First-principles data

Compound	Space group	Case	Method	Result	experiment
stishovite (SiO₂)	P4₂/mnm	-	PBE0@PBE	calculated minimum direct energy gap 7.905 eV	optical gap 8.75 eV (single crystal, 290 K, optical absorption threshold)
Hf3InN4	Pm-3m	-	PBE	density of states within about 0.4 eV of the Fermi energy 0.275 states/eV per atom	-
ordered Hf₀.₇₅Zr₀.₂₅Se₂	-	2D sheet	revPBE	ionisation energy 5.71 eV	-
YNi2B2C	I4/mmm	(100) surface, 3.5 Å film	r2SCAN	E_vac − EF 4.35 eV	-